{"formula": "Ni4AlGe3", "sg": "Im-3m", "xc": "PET-OMat-S (machine-learned potential)", "bulk modulus [GPa]": 135}
{"formula": "tetragonal BeSe", "sg": "P4/nmm", "case": "uniaxial [100] strain of -1%", "xc": "PET-OMAD-S+D3(BJ) (machine-learned potential)", "volume [Å³/atom]": 16.8}
{"formula": "tetragonal Hg2SiTe4", "sg": "I-42m", "xc": "r2SCAN", "mean electron mass [m_e]": 0.12}
{"formula": "rhombohedral Hf2WAl3", "sg": "R-3m", "case": "uniaxial [0001] strain of +3%", "xc": "HISS", "volume [Å³/atom]": 17.6}
{"formula": "rhombohedral ScAl2Ga2N5", "sg": "R3m", "xc": "PBEsol", "remark": "without LO-TO splitting", "top optical phonon [cm-1]": 777}
{"formula": "rhombohedral Y2Se3", "sg": "R-3c", "case": "in the unit cell of La2Se3", "xc": "AM05", "theoretical band gap [eV]": 1.91}
{"formula": "Ag2ZnSiSSe3", "sg": "Cm", "xc": "r2SCAN", "theoretical band gap [eV]": 0.96}
{"formula": "orthorhombic B3N2P", "sg": "Imm2", "case": "(100)-plane biaxial strain: +3.6%", "xc": "r2SCAN", "volume [Å³/atom]": 8.2}
{"formula": "rhombohedral Pb3Sn2S3Se2", "sg": "R3m", "case": "at p = 0.5 GPa", "xc": "HSE06", "remark": "doubtful: the cells may differ in a second way, such as a distortion that only some of them made, so their differences needn't come from the stated change", "theoretical band gap [eV]": 0.32}
{"formula": "rhombohedral Au3AgZn4", "sg": "R-3m", "case": "under +3.38% shear between [0001] and [11-20]", "xc": "BLYP", "theoretical band gap [eV]": 0.00}
{"formula": "MgZn4Se5", "sg": "I-4m2", "xc": "TPSSh", "theoretical smallest direct gap [eV]": 2.297}
{"formula": "trigonal Ti3SeS5", "sg": "P31m", "xc": "RPA@r2SCAN", "energy of mixing from TiSe2 and TiS2 in the P-3m1 structure [meV/atom]": 4.320}
{"formula": "hexagonal Y2Co2Te", "sg": "P-6m2", "xc": "MACE-MPA-0 (machine-learned potential)", "energy of formation [eV/atom]": -0.70}
{"formula": "trigonal RbIrTe2", "sg": "P-3m1", "xc": "PBEsol", "bulk modulus [GPa]": 50}
{"formula": "orthorhombic PtBiTe", "sg": "Pmn21", "case": "uniaxial [001] strain of +2.4%", "xc": "HSE06", "density of states within about 0.2 eV of the Fermi level [states/eV per atom]": 0.438, "energy relative to the unstrained cell [meV/atom]": 4.800, "uniaxial stress, positive in tension [GPa]": 2.295}
{"formula": "rhombohedral LiZnSH", "sg": "R-3m", "xc": "r2SCAN+D3(BJ)-ATM+SOC", "theoretical smallest direct gap [eV]": 3.837}
{"formula": "W3RuN4", "sg": "P3m1", "xc": "vdW-DF2", "remark": "doubtful: it includes the strain energy of another functional's geometry", "energy of formation [eV/atom]": -0.08}
{"formula": "tetragonal BaCa2LaNi", "sg": "P4/mmm", "xc": "PBEsol", "energy of formation [eV/atom]": -0.05}
{"formula": "half-Heusler TiIrSb", "case": "uniaxial [110] strain of +2.4%", "xc": "r2SCAN", "density [g/cm³]": 10.29, "mean distance to the nearest neighbour [Å]": 2.645, "shortest distance from Ti to its first shell of neighbours [Å]": 2.639, "longest distance from Ti to its first shell of neighbours [Å]": 2.695, "mean transverse strain [%]": -0.712}
{"formula": "rhombohedral Sc3C2", "sg": "R-3m", "xc": "PET-OMat-S (machine-learned potential)", "lowest optical phonon at the zone centre (negative if imaginary) [cm⁻¹]": 109.2}
{"formula": "trigonal NaBaLaI6", "sg": "P3", "xc": "HSE06", "remark": "without LO-TO splitting", "top optical phonon [cm-1]": 103}
{"formula": "rhombohedral RbNaLiP", "sg": "R3m", "xc": "PBEsol", "remark": "without LO-TO splitting", "top optical phonon [cm-1]": 332}
{"formula": "cubic InB3N4", "sg": "P-43m", "xc": "TASK", "mean electron mass [m_e]": 0.81}
{"formula": "tetragonal BaCdCu2Zn", "sg": "I-4m2", "xc": "r2SCAN+SOC", "energy of formation [eV/atom]": -0.06}
{"formula": "tetragonal Cu2GaBTe4", "sg": "I-4", "case": "uniaxial [100] strain of -0.5%", "xc": "r2SCAN+D4", "energy relative to the unstrained cell [meV/atom]": 0.126, "uniaxial stress, positive in tension [GPa]": -0.327}
{"formula": "tetragonal PbCl4", "sg": "I-42m", "case": "at p = 4.5 GPa", "xc": "PET-OMat-S+D3(BJ) (machine-learned potential)", "volume [Å³/atom]": 24.6, "measured": "PbCl4 (C2/c) at ambient pressure: volume = 30.40 Å³/atom (150 K, diffraction)"}
{"formula": "Zn3CdS4", "sg": "Amm2", "xc": "HSE06", "volume [Å³/atom]": 22.4}
{"formula": "Ba2LaS3", "sg": "P-3m1", "case": "on the lattice of Ca2LaS3", "xc": "PET-OMat-S (machine-learned potential)", "remark": "without LO-TO splitting", "top optical phonon [cm-1]": 308}
{"formula": "trigonal Cd6Zn2Se5Te3", "sg": "P3m1", "xc": "MGGAC", "theoretical smallest direct gap [eV]": 1.234}
{"formula": "triclinic ZnIn3SbTe4", "sg": "P1", "xc": "r2SCAN", "remark": "without LO-TO splitting", "top optical phonon [cm-1]": 184}
{"formula": "MgCd3SeTe3", "sg": "R3m", "xc": "HSE06", "lowest optical phonon at the zone centre (negative if imaginary) [cm⁻¹]": 25.85}
{"formula": "tetragonal AgCuAl6", "sg": "P4/mmm", "xc": "HSE06", "remark": "doubtful: it includes the strain energy of another functional's geometry", "energy of formation [eV/atom]": 0.02}